Simulation summary

## W2GeSi3 [Amm2], +1.6% biaxial strain in the (001) plane, other dimensions held
DFT (PBEsol) results
DOS within ~0.2 eV of EF: 0.116 states/eV per atom
energy difference ΔE with respect to the unstrained lattice: 11.24 meV atom⁻¹
mean in-plane stress σ∥ (positive = tensile): 8.030 GPa

## CoPd₂NiGe₄ [No. 6]
MACE-MPA-0 (machine-learned potential) results
remark: without LO-TO splitting
highest-frequency Γ mode without LO–TO splitting: 242 cm-1

## C15 ZrCo2 [Fd-3m]
RPBE results
magnetic moment: 0.32 Bohr magnetons per atom

## NdAuPb [No. 186]
MACE-MPA-0 (machine-learned potential) results
elastic stiffness c44: 41.08 GPa
Poisson's ratio from the Hill-averaged bulk and shear moduli: 0.281
polycrystalline longitudinal sound velocity: 3.118 km/s
polycrystalline transverse sound velocity: 1.722 km/s
θD from elastic constants: 191.6 K

## Ti₄SSe₇ [No. 6]
PBE+D3(BJ) results
density: 5.162 g cm⁻³
average nearest-neighbor distance ⟨dNN⟩: 2.517 Å
cell length a: 5.944 Å
unit-cell parameter b: 3.433 Å
lattice constant c: 12.24 Å
conventional-cell β: 90.03 deg

## 2H-SnS2 [P-3m1]
r2SCAN+rVV10 results
remark: without LO-TO splitting
highest-frequency Γ mode without LO–TO splitting: 351 cm-1
observed: highest zone-centre phonon = 339 cm⁻¹ (single crystal, room-temperature far-infrared reflectivity)

## ScNbSn₄ [No. 22], ε_biax = +3% in the (010) plane
PET-OMat-S (machine-learned potential) results
V/N: 23.4 Å^3/atom

## In₃PAs₂ [No. 44]
DFT (PBEsol) results
remark: doubtful
θD from elastic constants: 244.9 K

## La2CoAlO6 [P4/mmm], +1% biaxial strain in the (100) plane
DFT (PBE) results
remark: doubtful: the k-mesh, or the interpolation on it, may be too coarse
spin polarization P close to the Fermi level: -35.02 %
largest local spin magnetic moment μ_spin: 0.210 μB

## KNbO₃ [No. 221], ε_biax = +3% in the (001) plane
DFT (PBE) results
remark: without LO-TO splitting
highest-frequency Γ mode without LO–TO splitting: 463 cm-1
observed: unstrained KNbO3 (cubic, Pm-3m): highest zone-centre phonon = 815 cm⁻¹ (1180 K, LO3 mode, IR reflectance)

## Pb3ZrTi2O9 [Pmm2]
hybrid DFT (HSE06) results
calculated minimum vertical band gap: 3.614 eV

## γ-CuBr
PBE+D3 results
Poisson's ratio from the Hill-averaged bulk and shear moduli: 0.403
polycrystalline longitudinal sound velocity: 3.571 km/s
polycrystalline transverse sound velocity: 1.443 km/s
θD from elastic constants: 172.3 K
observed: longitudinal speed of sound = 3.33 km/s (single crystal, low temperature, resonant Brillouin scattering), Debye temperature = 207 K (300 K)

## delta′-NbN [No. 194]
DFT (r2SCAN) results
remark: doubtful
avg. Fermi velocity vF: 4.196 10⁵ m/s

## Pt₂GeSi [No. 26], +3% shear, axes [100] and [001]
DFT (PBE) results
calculated band gap Eg: 0.00 eV

## NaBiSn₂O₆ [No. 99]
MACE-MPA-0 (machine-learned potential) results
formation energy from the elements: -1.63 eV per atom

## SrZnTe₂ [No. 156], at 0.5 GPa
GLLB-SC results
me*: 0.13 mₑ

## NbCu [No. 123]
DFT (r2SCAN) results
DOS within ~0.2 eV of EF: 0.802 states/eV per atom
avg. Fermi velocity vF: 5.542 10⁵ m/s
shear modulus (VRH average): 54.46 GPa
Hill-averaged Young's modulus: 147.9 GPa
elastic stiffness c11: 238.0 GPa
elastic stiffness c12: 143.7 GPa

## SnMoS₂Se₂ [No. 156], ε_biax = +0.8% in the (0001) plane
PBE+D3(BJ) results
out-of-plane strain ε⊥ for the (0001) orientation: -0.728 %

## SnGe [No. 51], +0.75% shear, axes [100] and [010]
DFT (PBE) results
remark: doubtful
DOS within ~0.2 eV of EF: 0.115 states/eV per atom

## In₃B₅N₈ [No. 156]
DFT-LDA results
remark: doubtful: it includes the strain energy of another functional's geometry
formation energy from the elements: -0.07 eV per atom

## ZrTiS₄ [No. 166]
DFT (PBEsol) results
V/N: 17.1 Å^3/atom

## HfSnS4 [Cmmm], -1.5% uniaxial strain along [100]
DFT (PBEsol) results
DOS within ~0.2 eV of EF: 0.083 states/eV per atom
energy difference ΔE with respect to the unstrained lattice: 2.970 meV atom⁻¹
σ (uniaxial, tension positive): -2.716 GPa

## NiAl₂ [No. 164], uniaxially strained by -1.6% along [0001]
PET-MAD-S 1.6 (machine-learned potential) results
remark: without LO-TO splitting
highest-frequency Γ mode without LO–TO splitting: 390 cm-1

## 15R-ZnS
DFT (r2SCAN) results
calculated band gap Eg: 2.84 eV
observed: ZnS (phase not stated): band gap = 3.8 eV (298 K)

## Si₂GeSn [No. 115], ε_biax = -1.2% in the (001) plane
GFN1-xTB (tight binding) results
lowest optical phonon frequency at Γ (imaginary shown as negative): 36.30 cm-1

## Cu₇Al [No. 166], ε_biax = -0.8% in the (112̄0) plane
PET-MAD-S 1.6 (machine-learned potential) results
energy difference ΔE with respect to the unstrained lattice: 1.226 meV atom⁻¹
mean in-plane stress σ∥ (positive = tensile): -2.072 GPa

## YPd₂Si₂ [No. 139]
DFT (PBE) results
DOS within ~0.2 eV of EF: 0.492 states/eV per atom
shear modulus (VRH average): 53.62 GPa
Hill-averaged Young's modulus: 141.7 GPa
elastic stiffness c11: 196.1 GPa
elastic stiffness c12: 69.63 GPa
elastic stiffness c13: 113.9 GPa

## NbNO [No. 109], uniaxial ε_[110] = +2%, ε⊥ = 0
HSE06@PBE results
calculated band gap Eg: 2.45 eV
observed: NbNO (P21/c): band gap = 2.1 eV (film)

## CoNi₃Si₈ [No. 65], uniaxially strained by -1.5% along [001]
vdW-DF results
calculated band gap Eg: 0.00 eV

## CrNb₂CN₂ [No. 44]
DFT (r2SCAN) results
remark: doubtful: it includes the strain energy of another functional's geometry
formation energy from the elements: -0.83 eV per atom

## KLaSn₂O₆ [No. 123], ε_biax = +0.8% in the (100) plane
DFT (PBEsol) results
calculated band gap Eg: 1.32 eV

## PtCoGeSi [No. 26], uniaxially strained by -3% along [100]
DFT (PBE) results
V/N: 14.2 Å^3/atom